Calculated properties

## BeAg2SiSe4 (I-4)
SevenNet-l3i5 (machine-learned potential) results
average volume per atom: 23 A^3/atom

## Sr4In2Au6Sn7Ge (I-42m)
PBEsol results
average volume per atom: 25 A^3/atom

## Ru (R-3m)
OFR2 results
average volume per atom: 13 A^3/atom
lab value: Ru (P63/mmc): volume = 13.55 Å³/atom (diffraction)

## ZrNb2Mo2 (Cmcm)
r2SCAN results
average volume per atom: 18 A^3/atom

## YCuSTe (P21/c)
PBEsol results
average volume per atom: 21 A^3/atom

## TaTcIrAl (F-43m)
r2SCAN results
average volume per atom: 15 A^3/atom

## Pt4SnGe3Se4 (P1)
PBEsol results
average volume per atom: 19 A^3/atom

## CdHgZn2Se4 (Pm)
GAM results
average volume per atom: 28 A^3/atom